First-principles data

With hybrid DFT (HSE06), we obtain for a neutral H interstitial in Ga2Al5P4As3 (P1) (28-atom cell) a calculated largest spacing between adjacent energy levels near the Fermi level of 1.849 eV and a calculated ε(lowest unoccupied) − ε(highest occupied) of 0.000 eV.
Calculations on a neutral S vacancy (next to 1 Mg and 3 Y) in Mg2Y3CrS8 (R-3m) (28-atom cell) with r2SCAN+rVV10 yield a calculated largest spacing between adjacent energy levels near the Fermi level of 0.925 eV and a calculated ε(lowest unoccupied) − ε(highest occupied) of 0.189 eV.
With hybrid DFT (HSE06), we obtain for an As-for-S substitution in S1 Se2 Te1 Zn4 (#8) (1 out of 4) a calculated largest spacing between adjacent energy levels near the Fermi level of 1.902 eV and a calculated ε(lowest unoccupied) − ε(highest occupied) of 0.000 eV.
With vdW-DF-C09, we obtain for an I-for-Te substitution in Se2 Te1 Y2 (#71) (1 out of 7) a calculated largest spacing between adjacent energy levels near the Fermi level of 1.340 eV and a calculated ε(lowest unoccupied) − ε(highest occupied) of 0.000 eV.
Calculations on a neutral O vacancy (next to 1 Si) in Hf2GeSiO8 (C2) (24-atom cell) with HSE06@PBE yield a calculated largest spacing between adjacent energy levels near the Fermi level of 3.677 eV and a calculated ε(lowest unoccupied) − ε(highest occupied) of 3.677 eV.
Calculations on a Ca-for-Sc substitution in Al1 In1 N4 Sc2 (#65) (1 out of 8) with DFT (r2SCAN) yield a calculated largest spacing between adjacent energy levels near the Fermi level of 1.579 eV and a calculated ε(lowest unoccupied) − ε(highest occupied) of 0.000 eV.
With DFT (r2SCAN), we obtain for As2 Ga3 In1 P2 (#115) a calculated largest spacing between adjacent energy levels near the Fermi level of 1.125 eV and a calculated ε(lowest unoccupied) − ε(highest occupied) of 1.125 eV.
Calculations on wurtzite MgTe (#186) with optB88-vdW+SOC yield a calculated largest spacing between adjacent energy levels near the Fermi level of 2.185 eV and a calculated ε(lowest unoccupied) − ε(highest occupied) of 2.185 eV. Experimentally, it has a band gap of 3.49 eV (β, wurtzite, direct).
With hybrid DFT (HSE06), we obtain for a H-for-O substitution in O4 Pb1 Zr1 (#15) (1 out of 16) a calculated largest spacing between adjacent energy levels near the Fermi level of 1.830 eV and a calculated ε(lowest unoccupied) − ε(highest occupied) of 0.000 eV.
With evGW0@r2SCAN, we obtain for Cd1 Ga4 O7 (#15) a calculated largest spacing between adjacent energy levels near the Fermi level of 4.026 eV and a calculated ε(lowest unoccupied) − ε(highest occupied) of 4.026 eV.
Calculations on a neutral Ta-on-Sc antisite in ScTaO4 (P2/m) (24-atom cell) with RS-DDH (remark: doubtful: the moment doesn't fit the electron count, so bands are partly filled on this k-mesh) yield a calculated largest spacing between adjacent energy levels near the Fermi level of 4.153 eV, a calculated ε(lowest unoccupied) − ε(highest occupied) of 0.000 eV, a cell spin magnetic moment of 0.750 μ_B and a highest spin moment of any atom of 0.606 μ_B.
Calculations on a Cl-for-S substitution in Ge1 S1 Se3 Sn1 (#11) (1 out of 4) with HSE06+D3(BJ) yield a calculated largest spacing between adjacent energy levels near the Fermi level of 0.637 eV and a calculated ε(lowest unoccupied) − ε(highest occupied) of 0.000 eV.
With hybrid DFT (HSE06), we obtain for a Zn-for-Li substitution in Fe1 Li1 O6 Ti2 (#146) (1 out of 4) (remark: not the ground state) a calculated largest spacing between adjacent energy levels near the Fermi level of 2.864 eV, a calculated ε(lowest unoccupied) − ε(highest occupied) of 0.000 eV, a cell spin magnetic moment of 19 μ_B and a highest spin moment of any atom of 4.218 μ_B.
Calculations on ordered AlP0.5Sb0.5 (#8) with MGGAC yield a calculated largest spacing between adjacent energy levels near the Fermi level of 1.489 eV and a calculated ε(lowest unoccupied) − ε(highest occupied) of 1.489 eV.
Calculations on Os substituting for Ru in CaRuO4 (I41/amd) (1 in 8) with hybrid DFT (HSE06) yield a calculated largest spacing between adjacent energy levels near the Fermi level of 1.852 eV, a calculated ε(lowest unoccupied) − ε(highest occupied) of 1.852 eV, a cell spin magnetic moment of 0.000 μ_B and a highest spin moment of any atom of 0.928 μ_B.
Calculations on a neutral vacant O site (site 9 of 9) in La4 O9 Y2 (#8) (30-atom supercell) with DD-RSH-CAM yield a calculated largest spacing between adjacent energy levels near the Fermi level of 3.853 eV and a calculated ε(lowest unoccupied) − ε(highest occupied) of 2.231 eV.
Calculations on Al substituting for Sn in Hf2SnSSe5 (P3m1) (1 in 4) with r2SCAN+D3(BJ) (remark: doubtful: the moment doesn't fit the electron count, so bands are partly filled on this k-mesh) yield a calculated largest spacing between adjacent energy levels near the Fermi level of 0.591 eV and a calculated ε(lowest unoccupied) − ε(highest occupied) of 0.000 eV.
With DD-RSH-CAM, we obtain for a Pb-for-Ag substitution (3-fold site) in Ag2 As1 O6 V1 (#2) (1 out of 8) (remark: doubtful) a calculated largest spacing between adjacent energy levels near the Fermi level of 2.770 eV.
Calculations on a neutral O interstitial in Na3Ba3SbBi2 (P31m) (27-atom cell) with hybrid DFT (HSE06) yield a calculated largest spacing between adjacent energy levels near the Fermi level of 1.086 eV and a calculated ε(lowest unoccupied) − ε(highest occupied) of 1.086 eV.
Calculations on neutral F in an interstitial position in ordered Mg0.5Zn0.5O (#10) (32-atom supercell) with DFT (r2SCAN) (remark: doubtful) yield a calculated largest spacing between adjacent energy levels near the Fermi level of 0.469 eV. Experimentally, Mg0.5Zn0.5O (alloy, P63mc) has a band gap of 4.5 eV (film).
With HISS, we obtain for a Sn-for-vanadium substitution (site 1 of 2) in Mg1 O6 V2 Zr1 (#146) (1 out of 8) (remark: doubtful) a calculated largest spacing between adjacent energy levels near the Fermi level of 2.602 eV.
Calculations on a neutral O interstitial in Ca3STe2 (P-3m1) (24-atom cell) with hybrid DFT (HSE06) yield a calculated largest spacing between adjacent energy levels near the Fermi level of 1.824 eV and a calculated ε(lowest unoccupied) − ε(highest occupied) of 1.824 eV.
Calculations on Ca1 Pb2 Sn1 Te4 (#10) with GW (G0W0 from PBEsol) yield a calculated largest spacing between adjacent energy levels near the Fermi level of 0.786 eV and a calculated ε(lowest unoccupied) − ε(highest occupied) of 0.786 eV.
With PBEsol+D3, we obtain for As substituting for Se (site 2 of 6) in MgCd2Se3 (Cm) (1 in 12) (remark: doubtful: the moment doesn't fit the electron count, so bands are partly filled on this k-mesh) a calculated largest spacing between adjacent energy levels near the Fermi level of 0.716 eV and a calculated ε(lowest unoccupied) − ε(highest occupied) of 0.000 eV.
With HISS, we obtain for a neutral vacant Si site (site 1 of 2) in Ca1 N4 Si2 Zn1 (#82) (40-atom supercell) a calculated largest spacing between adjacent energy levels near the Fermi level of 3.942 eV and a calculated ε(lowest unoccupied) − ε(highest occupied) of 3.942 eV.
Calculations on a B-for-Al substitution in Al1 Ga2 In1 Sb4 (#121) (1 out of 5) with hybrid DFT (HSE06) yield a calculated largest spacing between adjacent energy levels near the Fermi level of 0.885 eV and a calculated ε(lowest unoccupied) − ε(highest occupied) of 0.885 eV.
With LDA+U, we obtain for a Te-for-Se substitution (3-fold site) in Se5 Ti1 (#63) (10% Te doping) (remark: doubtful: the k-points may have missed a band edge, or a crossing of bands) a calculated largest spacing between adjacent energy levels near the Fermi level of 0.214 eV and a calculated ε(lowest unoccupied) − ε(highest occupied) of 0.214 eV.
Calculations on a W-for-Nb substitution in Nb3 O6 Zr1 (#148) (1 out of 12) with DFT (LDA) (remark: doubtful: the moment doesn't fit the electron count, so bands are partly filled on this k-mesh) yield a calculated largest spacing between adjacent energy levels near the Fermi level of 0.760 eV and a calculated ε(lowest unoccupied) − ε(highest occupied) of 0.000 eV.
With r2SCAN+rVV10, we obtain for a neutral vacant Mn site (site 2 of 2) in Mn3 Rb2 S4 (#72) (36-atom supercell) (remark: not the ground state) a calculated largest spacing between adjacent energy levels near the Fermi level of 1.173 eV and a calculated ε(lowest unoccupied) − ε(highest occupied) of 0.000 eV.
Calculations on a Cs-for-Rb substitution in Ca1 F1 H2 Rb1 (#123) (1 out of 6) with hybrid DFT (HSE06) yield a calculated largest spacing between adjacent energy levels near the Fermi level of 4.249 eV and a calculated ε(lowest unoccupied) − ε(highest occupied) of 4.249 eV.
Calculations on Mg2 Na1 P2 Rb1 (#99) with mTASK yield a calculated largest spacing between adjacent energy levels near the Fermi level of 3.599 eV and a calculated ε(lowest unoccupied) − ε(highest occupied) of 3.599 eV.
With DFT-PBEsol, we obtain for Ba1 Cu1 La1 S2 Se1 (#63) a calculated largest spacing between adjacent energy levels near the Fermi level of 1.179 eV and a calculated ε(lowest unoccupied) − ε(highest occupied) of 1.179 eV.